First-principles data

formula, space group, system, functional, remark, result, measured
fluorite-type LuH2, "Fm-3m, #225", (111) plane strained biaxially by +0.5%, PBEsol, -, unit cell dimension a 4.976 Å; crystallographic density D_x 9.542 g/cm³; average nearest-neighbour interatomic distance 2.150 Å; shortest center-to-vertex distance in the Lu coordination polyhedron 2.150 Å; largest Lu–ligand distance in the first coordination shell 2.156 Å; lattice strain Δd/d_0 of the (111) planes -0.212 %, "unstrained LuH2 (Fm-3m): a = 5.033 Å (diffraction); unstrained LuH2 (fluorite, Fm-3m): density = 9.22 g/cm³"
NbAg2, "I4/mmm, #139", under 9 GPa pressure, PET-OMat-S (machine-learned potential), -, volume per atom 16.6 Å3/atom, -
alpha-Ga2O3, "R-3c, #167", +1.2% axial strain in the [11-20] direction, vdW-DF-cx, -, computed E_g 2.61 eV, "unstrained Ga2O3 (α, corundum, R-3c): band gap = 5.1 eV"
Ga2AlSbAs2, "Cm, #8", (001) plane strained biaxially by +2%, GW (G0W0@PBE), -, computed smallest direct gap 1.095 eV, -
MoSn3S8, "R-3m, #166", (11-20) plane strained biaxially by -3.6%, RPBE, "doubtful: the run may have ended in a false, metastable or unconverged electronic or spin state", total magnetic moment per atom 0.00 Bohr magnetons per atom, -
Na3PaF8, "I4/mmm, #139", -1.2% axial strain in the [001] direction, r2SCAN, doubtful: two programs disagree under PBEsol, harmonic average of the effective mass of holes over crystal directions 3.010 m₀, -
ordered In0.2Ga0.6Al0.2N, "Cm, #8", +1% axial strain in the [100] direction, PBE, -, energy relative to the unstrained structure 1.087 meV/atom; σ_uniaxial (tensile > 0) 2.942 GPa, -
ordered ZrS1.5Se0.5, -, "2D slab, in-plane strain: +1.6%, biaxial", LDA+SOC, doubtful, average electron effective mass 2.05 m₀, -